First-principles data

dolomite-type SrMgC₂O₆
functional: r²SCAN+rVV10
shear modulus: 39 GPa
Young's modulus: 103 GPa

Fe₆ZnHgCa₈Si₁₆O₄₈ in C2, No. 5
functional: r²SCAN+U
remark: the magnetic order is undecided
magnetic moment: 0.10 μB/atom

Ca3MgO4 in Cmmm
functional: r²SCAN0
calculated least direct gap: 6.81 eV
density: 3.45 g/cm³
energy above competing phases: 92 meV/atom

In₃Ir₂Hf₃ in P-62m, No. 189
functional: r2SCAN
volume: 19.6 Å³/atom

AlNb₃C₂ in P6₃/mmc, No. 194
functional: r2SCAN
density: 6.79 g/cm³
energy above competing phases: -1 meV/atom
cohesive energy: 6.99 eV/atom
states at Fermi level: 0.24 per eV per atom

V5GaC2 in Immm, (011) surface
functional: r2SCAN
surface energy: 2.59 J/m2

Cu3BeS4 in I-42m, (102) surface, slab: large
functional: r2SCAN
adsorption energy of O by r2SCAN: 0.84 eV

chalcopyrite magnesium germanium phosphide
functional: an optimally tuned hybrid (PBE-based)
tuned share of exact exchange at short range: 23.1 %
spread of the Wannier function that it's tuned on: 2.97 Å²

Na3SI in Pnma
functional: r²SCAN+rVV10
density: 2.66 g/cm³
energy above competing phases: 44 meV/atom
cohesive energy: 2.89 eV/atom

Sc4Ag3In in R-3m
functional: r2SCAN
formation energy: -0.34 eV/atom

In₁₅Ir₃₂ScB₃₂ in C2/m, No. 12
functional: r2SCAN
volume: 12.6 Å³/atom

Ga₄CdCu₁₅ in P4/mmm, No. 123, (001) face
functional: PBEsol
surface energy: 1.30 J/m2

ZrSrN₂ in R-3m, No. 166, V_N⁰
functional: r²SCAN with the RPA's correction
energy of a vacancy of N with the RPA's correction: 2.26 eV

orthorhombic zinc germanium nitride, (100) face, atoms: as cut
functional: r2SCAN
semilocal ionisation energy: 6.20 eV
semilocal electron affinity: 3.90 eV

Sc₂Si₃O₉ in P6₃/mcm, No. 193, (10-10) face
functional: r2SCAN
adsorption energy of H2O: -0.92 eV

HgBaGeTe₄ in Ama2, No. 40, (110) face
functional: r²SCAN+rVV10
surface energy: 0.37 J/m2

SnLi₂TeO₆ in Pnn2, No. 34
functional: G0W0 with spin-orbit coupling
calculated band gap: 5.09 eV
experimental value: band gap = 4.0 eV

Al₂₄Sr₁₆AsO₄₈Se₃ in F-43m, No. 216
functional: r2SCAN
remark: the magnetic order is undecided
largest atomic moment: 0.56 μB
magnetisation: 0.01 T
size of the spin polarisation at Fermi level: 100 %

Al₃InAs₄ in P-43m, No. 215, Fe_Al
functional: the study of a defect (r²SCAN, along one configuration coordinate)
width of the defect's emission band at half its height, at 300 K: 0.21 eV
defect's Huang-Rhys factor: 5.0

LiRuSb in P4/nmm
functional: r2SCAN
shear modulus: 30 GPa
Young's modulus: 77 GPa

Ni3Ge4 in C2/m, (001) surface, no spin
functional: r2SCAN
surface energy: 1.27 J/m2

CaWO4 in P2/c
functional: r²SCAN+U
electronic permittivity: 3.87
lowest optical vibration at Γ: 83 cm⁻¹
highest vibration at Γ, with the longitudinal shift: 925 cm⁻¹
experimental value: CaWO4 (scheelite, I41/a): electronic permittivity = 3.65 (in the basal plane)

triclinic silver dimolybdate, (010) face
functional: r2SCAN
ionization potential: 7.37 eV

RhY₂Si₂ in C2/m, No. 12, NM calculation
functional: r²SCAN+rVV10
volume: 19.5 Å³/atom